Computed values

YAgOS (P3m1) by HSE06@PBE => theoretical direct band gap 2.353 eV
GaAlN2 (P3m1), uniaxially strained by +2% along [11-20] by GW (G0W0@PBEsol) => theoretical direct band gap 4.172 eV
HfSiC2 (P3m1) by HSE03 => theoretical direct band gap 1.774 eV
MgZnSe2 (P63mc), +3.6% biaxial strain parallel to (0001) by PBE0@PBE => theoretical direct band gap 3.063 eV
alpha-NaAlO2 (R-3m), uniaxially strained by -1% along [1-100] by GGA-PBEsol => theoretical direct band gap 4.940 eV
Al2Ga2SbAs3 (Pm) by HSE06@PBE => theoretical direct band gap 1.263 eV
KAlF4 (Cmmm) by HSE06@PBE => theoretical direct band gap 8.972 eV
rutile GeO2 (P42/mnm), uniaxially strained by -2.4% along [001] by WC => theoretical direct band gap 1.803 eV; vs experiment: unstrained GeO2 (rutile, P42/mnm): band gap = 4.68 eV
InAlSb2 (P3m1), uniaxially strained by +1% along [11-20] by HSE => theoretical direct band gap 0.876 eV
PbZnSSe (P3m1) by GLLB-SC => theoretical direct band gap 2.209 eV
Pb2SeTe (Pm), +1.5% biaxial strain parallel to (010) by GGA-PBE => theoretical direct band gap 0.697 eV; vs experiment: unstrained PbSe0.5Te0.5 (alloy, Fm-3m): band gap = 0.3 eV (300 K, optical gap)
Li2AgHF2 (P-3m1), -0.75% biaxial strain parallel to (0001) by r2SCAN+SOC (remark: doubtful: the gap is so narrow that the bands may be crossed or inverted) => theoretical direct band gap 2.742 eV